First-principles data

compound, space group, method, remark, result, expt.
MgCdZn2O4, Pm, SevenNet-l3i5 (machine-learned potential), -, arithmetic mean of the Voigt and Reuss shear moduli 33.88 GPa; aggregate Young's modulus Y (VRH) 92.61 GPa, -
Al4GaInN6, Cm, PET-MAD-S 1.6 (machine-learned potential), -, arithmetic mean of the Voigt and Reuss shear moduli 110.5 GPa; aggregate Young's modulus Y (VRH) 277.6 GPa; highest phonon frequency at q = 0 for the cell used in the calculation 818.1 1/cm; mixing energy relative to InGa5N6 and InAl5N6 in the Cm structure -6.928 meV atom⁻¹, -
Sb4Se3Te3, C2/m, PET-OMAD-S (machine-learned potential), -, arithmetic mean of the Voigt and Reuss shear moduli 16.51 GPa; aggregate Young's modulus Y (VRH) 42.26 GPa; ν_VRH 0.280; polycrystalline longitudinal sound velocity 2.933 km s⁻¹; vt (polycrystal) 1.621 km s⁻¹; Debye temperature (elastic) 174.5 K, -
ordered SnS1.25Se0.75, R3m, GGA-PBE, -, arithmetic mean of the Voigt and Reuss shear moduli 22.03 GPa; aggregate Young's modulus Y (VRH) 54.44 GPa; c11 69.02 GPa; c12 20.48 GPa, -
BiSb3SeTe5, Cm, PET-MAD-S 1.6+D3(BJ) (machine-learned potential), -, arithmetic mean of the Voigt and Reuss shear moduli 16.63 GPa; aggregate Young's modulus Y (VRH) 41.75 GPa; ν_VRH 0.255, -
As4Ge3, P-43m, PET-OMAD-S (machine-learned potential), -, arithmetic mean of the Voigt and Reuss shear moduli 22.55 GPa; aggregate Young's modulus Y (VRH) 57.90 GPa; c11 64.74 GPa; c12 34.68 GPa; c44 29.58 GPa; ν_VRH 0.284, -
Ge2Mg4N8SiSn, P1, MACE-MPA-0 (machine-learned potential), -, arithmetic mean of the Voigt and Reuss shear moduli 77.30 GPa; aggregate Young's modulus Y (VRH) 196.9 GPa; highest phonon frequency at q = 0 for the cell used in the calculation 756.8 1/cm; mixing energy relative to Mg2GeSiN4 and Mg2GeSnN4 in the Pc structure -1.016 meV atom⁻¹, -
ordered Sn0.125Si0.875C, Pm, GFN1-xTB (tight binding), -, arithmetic mean of the Voigt and Reuss shear moduli 125.2 GPa; aggregate Young's modulus Y (VRH) 310.1 GPa; ν_VRH 0.239; Vickers hardness HV from an empirical formula 18.90 GPa, -
CMoTi, P3m1, PET-OMAD-S (machine-learned potential), doubtful: the cell is unstable against strain in DFT, arithmetic mean of the Voigt and Reuss shear moduli 71.65 GPa; aggregate Young's modulus Y (VRH) 193.2 GPa; c11 394.6 GPa; c12 122.8 GPa; c13 123.9 GPa; c33 379.1 GPa, -
ordered CdTe0.5Se0.5, P-4m2, revPBE+D3(BJ), -, arithmetic mean of the Voigt and Reuss shear moduli 12.26 GPa; aggregate Young's modulus Y (VRH) 33.84 GPa; mixing energy relative to CdTe and CdSe in the F-43m structure 10.99 meV atom⁻¹; ν_VRH 0.380; polycrystalline longitudinal sound velocity 3.324 km s⁻¹; vt (polycrystal) 1.461 km s⁻¹, -
CN3Nb3Ta, Pmm2, SevenNet-0 (machine-learned potential), -, arithmetic mean of the Voigt and Reuss shear moduli 144.4 GPa; aggregate Young's modulus Y (VRH) 374.3 GPa, -
Al6AsP2Sb3, Cm, PET-MAD-S 1.6+D3(BJ) (machine-learned potential), -, arithmetic mean of the Voigt and Reuss shear moduli 33.15 GPa; aggregate Young's modulus Y (VRH) 84.59 GPa; highest phonon frequency at q = 0 for the cell used in the calculation 409.5 1/cm; mixing energy relative to Al2AsSb and Al2PSb in the R3m structure -0.671 meV atom⁻¹, -
BiSbSeTe2, R3m, PET-OMat-S+D3(BJ) (machine-learned potential), -, arithmetic mean of the Voigt and Reuss shear moduli 21.98 GPa; aggregate Young's modulus Y (VRH) 56.47 GPa; c11 81.94 GPa; c12 25.83 GPa; c13 32.99 GPa; c33 52.11 GPa, -
AgAsCa, P-62m, SevenNet-0 (machine-learned potential), -, arithmetic mean of the Voigt and Reuss shear moduli 21.10 GPa; aggregate Young's modulus Y (VRH) 55.99 GPa; c11 76.97 GPa; c12 38.20 GPa; c13 41.00 GPa; c33 92.22 GPa, -
beta-yttrium pyrosilicate, C2/m, GGA-PBEsol, -, arithmetic mean of the Voigt and Reuss shear moduli 59.35 GPa; aggregate Young's modulus Y (VRH) 156.6 GPa, "shear modulus 65 GPa, Young's modulus 188 GPa (beta (type C), ceramic, 300 K, nanoindentation)"
CdHg4Te5, I-4m2, SevenNet-l3i5 (machine-learned potential), -, arithmetic mean of the Voigt and Reuss shear moduli 12.02 GPa; aggregate Young's modulus Y (VRH) 32.21 GPa; c11 53.68 GPa; c12 18.07 GPa; c13 29.19 GPa; c33 42.39 GPa, "Hg0.8Cd0.2Te (alloy, F-43m): Young's modulus 48.1 GPa (single crystal, (111) face, Bridgman-grown)"
AsCa4In4Sb3, R3m, PET-OMAD-S (machine-learned potential), -, arithmetic mean of the Voigt and Reuss shear moduli 28.63 GPa; aggregate Young's modulus Y (VRH) 68.94 GPa; c11 68.99 GPa; c12 20.48 GPa; c13 23.12 GPa; c33 79.04 GPa, -
Ge2Mn6Si2Sn2Y, P6/mmm, MACE-MPA-0 (machine-learned potential), -, arithmetic mean of the Voigt and Reuss shear moduli 77.98 GPa; aggregate Young's modulus Y (VRH) 191.1 GPa; c11 199.4 GPa; c12 62.81 GPa; c13 58.44 GPa; c33 299.3 GPa, -
ordered Sn0.2Si0.8C, P3m1, PET-OMat-S (machine-learned potential), -, arithmetic mean of the Voigt and Reuss shear moduli 154.3 GPa; aggregate Young's modulus Y (VRH) 359.4 GPa; c11 391.5 GPa; c12 81.12 GPa; c13 46.17 GPa; c33 478.9 GPa, -
Ge2ScV, Pmn2_1, PET-OMat-S (machine-learned potential), -, arithmetic mean of the Voigt and Reuss shear moduli 62.12 GPa; aggregate Young's modulus Y (VRH) 157.9 GPa, -
CHf4N3, Pm-3m, DFT-LDA, -, arithmetic mean of the Voigt and Reuss shear moduli 193.2 GPa; aggregate Young's modulus Y (VRH) 477.2 GPa; mixing energy relative to HfN and HfC in the Fm-3m structure -35.81 meV atom⁻¹; ν_VRH 0.235; polycrystalline longitudinal sound velocity 6.297 km s⁻¹; vt (polycrystal) 3.707 km s⁻¹, -
BaS6Sc2Sr2, I4mm, PET-MAD-S 1.6 (machine-learned potential), -, arithmetic mean of the Voigt and Reuss shear moduli 23.06 GPa; aggregate Young's modulus Y (VRH) 60.42 GPa; highest phonon frequency at q = 0 for the cell used in the calculation 427.9 1/cm, -
Cs2CdF4, I4/mmm, GGA-PBE, -, arithmetic mean of the Voigt and Reuss shear moduli 13.36 GPa; aggregate Young's modulus Y (VRH) 35.12 GPa; c11 58.63 GPa; c12 17.27 GPa; c13 19.98 GPa; c33 52.09 GPa, -
ordered CdAs1.5P0.5, C2, PET-OMAD-S (machine-learned potential), -, arithmetic mean of the Voigt and Reuss shear moduli 20.88 GPa; aggregate Young's modulus Y (VRH) 53.88 GPa; highest phonon frequency at q = 0 for the cell used in the calculation 356.2 1/cm; mixing energy relative to CdAs2 and CdP2 in the I4122 structure 9.927 meV atom⁻¹; ν_VRH 0.290; polycrystalline longitudinal sound velocity 3.565 km s⁻¹, -